[PBEsol] YScN₂ (P3m1), +1% (0001) biaxial strain: lattice constant a = 3.336 Å, lattice constant c = 16.09 Å, density = 5.201 g/cm³, mean distance to the nearest neighbour = 2.332 Å, shortest distance from Sc to its first shell of neighbours = 2.300 Å, longest distance from Sc to its first shell of neighbours = 2.306 Å
[PBEsol] B2 RuSi: lattice constant a = 2.911 Å, density = 8.698 g/cm³, mean distance to the nearest neighbour = 2.521 Å, shortest distance from Ru to its first shell of neighbours = 2.521 Å, longest distance from Ru to its first shell of neighbours = 2.521 Å; vs experiment: a = 2.9 Å (α, CsCl type), density = 8.5 g/cm³ (β, B2)
[PBEsol] ScRh₆C₂Se₂ (Pm), +1% (010) biaxial strain: lattice constant a = 7.202 Å, lattice constant b = 3.156 Å, lattice constant c = 7.249 Å, density = 9.059 g/cm³, mean distance to the nearest neighbour = 2.129 Å, shortest distance from Sc to its first shell of neighbours = 2.442 Å
[PBE+U] EuPdGe2 (Immm): lattice constant a = 4.549 Å, lattice constant b = 9.094 Å, lattice constant c = 16.49 Å
[PBEsol] AgAu4Pd (P-6m2), at 6 GPa: lattice constant a = 4.562 Å, lattice constant c = 5.465 Å, density = 16.89 g/cm³, mean distance to the nearest neighbour = 2.662 Å, shortest distance from Pd to its first shell of neighbours = 2.634 Å, longest distance from Pd to its first shell of neighbours = 2.964 Å
[r²SCAN] TaVN₂ (P6̄m2): lattice constant a = 2.857 Å, lattice constant c = 5.524 Å, density = 11.05 g/cm³, mean distance to the nearest neighbour = 2.128 Å, shortest distance from N to its first shell of neighbours = 2.103 Å, longest distance from N to its first shell of neighbours = 2.201 Å
[r2SCAN+D3(BJ)] NbMoSe₄ (Cm), -0.75% axial strain in the [100] direction: lattice constant a = 12.71 Å, lattice constant b = 3.390 Å, lattice constant c = 5.875 Å, density = 6.701 g/cm³, mean distance to the nearest neighbour = 2.545 Å, shortest distance from Nb to its first shell of neighbours = 2.566 Å
[PBE] Na2MnZnSb2 (P-4m2), +1% biaxial strain in the (001) plane: lattice constant a = 4.462 Å, lattice constant c = 7.480 Å, density = 4.570 g/cm³, mean distance to the nearest neighbour = 2.936 Å, shortest distance from Sb to its first shell of neighbours = 2.776 Å, longest distance from Sb to its first shell of neighbours = 2.776 Å
[r²SCAN] Sr₃Hf₂SnO₉ (P4/mmm): lattice constant a = 4.099 Å, lattice constant c = 12.24 Å, density = 7.123 g/cm³, mean distance to the nearest neighbour = 2.210 Å, shortest distance from Sn to its first shell of neighbours = 2.023 Å, longest distance from Sn to its first shell of neighbours = 2.050 Å
[PBEsol] ScBa₂Cu₃O₇ (Pmmm), at 8 gigapascals: lattice constant a = 3.695 Å, lattice constant b = 3.786 Å, lattice constant c = 11.11 Å, density = 6.645 g/cm³, mean distance to the nearest neighbour = 2.024 Å
[PBE+D3(BJ)] Sb₂Se₃ (Pnma), +1.5% (100) biaxial strain: lattice constant a = 11.53 Å, lattice constant b = 4.049 Å, lattice constant c = 11.48 Å, density = 5.955 g/cm³, mean distance to the nearest neighbour = 2.688 Å, shortest distance from Se to its first shell of neighbours = 2.634 Å; vs experiment: Sb2Se3 (orthorhombic, Pnma): a = 11.741, b = 3.962, c = 11.585 Å (40 K, Pnma setting, powder XRD, on the paper's own axes); unstrained Sb2Se3 (orthorhombic, Pnma): density = 5.81 g/cm³
[PBE+U] Mg2CdV2O8 (P21/c): lattice constant a = 5.451 Å, lattice constant b = 8.840 Å, lattice constant c = 9.393 Å, β of the conventional cell = 119.5 °
[PBEsol] ZrSi₃C₂Ge₂ (R3m), at 5 gigapascals: lattice constant a = 3.029 Å, lattice constant c = 43.17 Å, density = 5.005 g/cm³, mean distance to the nearest neighbour = 2.113 Å, shortest distance from Ge to its first shell of neighbours = 2.447 Å, longest distance from Ge to its first shell of neighbours = 2.634 Å
[PBE+D3(BJ)] BiSbSTe₂ (Cm), +0.8% (100) biaxial strain: lattice constant a = 19.43 Å, lattice constant b = 4.227 Å, lattice constant c = 7.333 Å, density = 6.876 g/cm³, mean distance to the nearest neighbour = 2.922 Å, shortest distance from S to its first shell of neighbours = 2.709 Å
[PBE] WGeSi (I4mm), -3.6% axial strain in the [110] direction: lattice constant a = 3.234 Å, lattice constant c = 8.152 Å, density = 11.09 g/cm³, mean distance to the nearest neighbour = 2.600 Å, shortest distance from Ge to its first shell of neighbours = 2.636 Å, longest distance from Ge to its first shell of neighbours = 2.721 Å
[PBE+U] Bi₂Mn₂Fe₂O₉ (P2₁/c): lattice constant a = 5.984 Å, lattice constant b = 8.885 Å, lattice constant c = 8.158 Å, β of the conventional cell = 90.30 °
[PBEsol] LaRu₂Cd₂B (P4/mmm), +3% (001) biaxial strain: lattice constant a = 4.382 Å, lattice constant c = 5.782 Å, density = 8.625 g/cm³, mean distance to the nearest neighbour = 2.467 Å, shortest distance from B to its first shell of neighbours = 2.191 Å, longest distance from B to its first shell of neighbours = 2.191 Å
[PBE] monoclinic AlNbO₄, +1.5% (100) biaxial strain: lattice constant a = 12.14 Å, lattice constant b = 3.853 Å, lattice constant c = 6.640 Å, density = 4.141 g/cm³, mean distance to the nearest neighbour = 1.879 Å, shortest distance from Al to its first shell of neighbours = 1.868 Å; vs experiment: AlNbO4 (C2/m): a = 12.156, b = 3.735, c = 6.489 Å (X-ray powder diffraction, on the paper's own axes)
[r²SCAN] ordered Hf₀.₅Zr₀.₂₅Ti₀.₂₅O₂ (I4̄2m), -1% axial strain in the [110] direction: lattice constant a = 5.013 Å, lattice constant c = 10.41 Å, density = 7.926 g/cm³, mean distance to the nearest neighbour = 1.971 Å, shortest distance from Ti to its first shell of neighbours = 1.848 Å, longest distance from Ti to its first shell of neighbours = 1.869 Å
[rev-vdW-DF2] MnBN₂ (P3̄m1), at 8 gigapascals: lattice constant a = 2.582 Å, lattice constant c = 12.09 Å, density = 4.459 g/cm³, mean distance to the nearest neighbour = 1.622 Å, mean distance from the Mn site to its 3 nearest neighbours = 1.753 Å
[PBE] Nb2Se5 (I4/mmm), at 4 GPa: lattice constant a = 6.867 Å, lattice constant c = 10.55 Å, density = 3.876 g/cm³, mean distance to the nearest neighbour = 2.395 Å, shortest distance from Se to its first shell of neighbours = 2.324 Å, longest distance from Se to its first shell of neighbours = 2.448 Å
[PBEsol] hexagonal PtSn: lattice constant a = 4.125 Å, lattice constant c = 5.441 Å, density = 13.00 g/cm³, mean distance to the nearest neighbour = 2.731 Å; vs experiment: a = 4.1, c = 5.43 Å (NiAs type, composition may deviate from nominal), density = 13.18 g/cm³ (niggliite, nickeline group)
[PBE+D3(BJ)] NbWTi₂Se₈ (P3m1), at 6 gigapascals: lattice constant a = 3.322 Å, lattice constant c = 23.79 Å, density = 7.335 g/cm³, mean distance to the nearest neighbour = 2.528 Å
[r²SCAN] In2O3 (P3121), +0.5% biaxial strain in the (11-20) plane: lattice constant a = 5.379 Å, lattice constant c = 7.427 Å, density = 7.468 g/cm³, mean distance to the nearest neighbour = 2.136 Å, shortest distance from O to its first shell of neighbours = 2.120 Å, longest distance from O to its first shell of neighbours = 2.262 Å; vs experiment: unstrained In2O3 (Ia-3): density = 7.2 g/cm³